DFT results

According to DFT-r2SCAN, tetragonal PbTiO3 in P4mm has a volume of 13.2 Å³ per atom. In the lab, it shows a volume of 12.66 Å³/atom (90 K, diffraction). According to DFT-PBE, CSiO4 in Fmmm (at 6 GPa) has a volume of 13.7 Å³ per atom. According to DFT-PBE, B2 TiRu (ε_[110] = -1.2%, uniaxial) has a volume of 14.5 Å³ per atom. Measurements on unstrained TiRu (Pm-3m) find a volume of 14.47 Å³/atom (diffraction). At the MACE-MPA-0 (machine-learned potential) level, zincblende cadmium oxide shows a volume of 17.1 Å³ per atom. When CdO (Fm-3m) is measured, the volume is 12.95 Å³/atom (diffraction). According to DFT (LDA), cubic double perovskite Sr2ZnMoO6 (ε_[001] = -2%, uniaxial) has a volume of 11.8 Å³ per atom. Experiment gives unstrained Sr2ZnMoO6 (I4/m) a volume of 12.46 Å³/atom (diffraction). At the MACE-MPA-0 (machine-learned potential) level, Sr2HfSnO6 (strontium hafnium tin oxide) in Fm-3m (4 GPa) shows a volume of 13.6 Å³ per atom. At the DFT-PBE level, PtBi2 in P-3m1 (started as C2/m) shows a volume of 28.6 Å³ per atom. When PtBi2 (Pa-3) is measured, the volume is 25.09 Å³/atom (diffraction). At the PET-MAD-S 1.6 (machine-learned potential) level, NbSi3C2Ge2 in Amm2 (2.5 GPa) (remark: doubtful: it relaxed to a cell whose proportions differ from the given one's by over 8%) shows a volume of 15.4 Å³ per atom. According to DFT-PBEsol, BiLaO3 in R3c has a volume of 16.6 Å³ per atom. At the PW91 level, rhombohedral Bi in R-3m shows a volume of 36.8 Å³ per atom. Measurements on it find a volume of 35.39 Å³/atom (diffraction). At the DFT-r2SCAN level, the Fe-Ni compound Fe2Ni in Cmme shows a volume of 11.3 Å³ per atom. According to DFT-PBEsol, ordered Ba0.5Ca0.5Si2 in C2221 (biaxially strained by +2.25% in the (010) plane) has a volume of 23.8 Å³ per atom. According to MACE-MPA-0 (machine-learned potential), ordered K0.5Li0.5NbO3 in R32 has a volume of 12.5 Å³ per atom. At the DFT-PBEsol level, δ-AuSn (ε_[1-100] = +1%, uniaxial) shows a volume of 23.3 Å³ per atom. When unstrained AuSn (P63/mmc) is measured, the volume is 22.35 Å³/atom (diffraction). At the MACE-MPA-0 (machine-learned potential) level, IrPtSi2 (iridium platinum silicide) in Pmn21 shows a volume of 14.9 Å³ per atom. According to SevenNet-l3i5 (machine-learned potential), In3P2Sb in I-4m2 (3 GPa) has a volume of 28.1 Å³ per atom. At the DFT-PBE level, AgCoO2 (silver cobalt oxide) in R-3m shows a volume of 11.3 Å³ per atom. According to PBE+D3(BJ), SnZnO2 (tin zinc oxide) in P4mm (4 GPa) has a volume of 14.8 Å³ per atom. At the PET-OMat-S (machine-learned potential) level, ordered PbZr0.5Ti0.5O3 in P4mm (ε_[100] = +1.6%, uniaxial) shows a volume of 14.3 Å³ per atom. At the PET-MAD-S 1.6 (machine-learned potential) level, Sc3GaO6 (scandium gallium oxide) in R3 (biaxially strained by +1.5% in the (11-20) plane) shows a volume of 11.3 Å³ per atom. At the DFT-PBEsol level, SnSiC2 in P3m1 (-1.5% biaxial strain in the (0001) plane) shows a volume of 12.7 Å³ per atom. At the MACE-MPA-0+D3(BJ) (machine-learned potential) level, cubic perovskite barium titanate (biaxially strained by -1% in the (111) plane) shows a volume of 12.7 Å³ per atom. Experimentally, unstrained BaTiO3 (Pm-3m) has a volume of 13.61 Å³/atom (diffraction). According to MACE-MPA-0 (machine-learned potential), the Pt-Ni-Al compound PtNiAl3 in P3m1 has a volume of 15.1 Å³ per atom. According to PET-OMat-S (machine-learned potential), L10 NiFe in P4/mmm has a volume of 11.2 Å³ per atom. As measured, it has a volume of 11.49 Å³/atom (diffraction).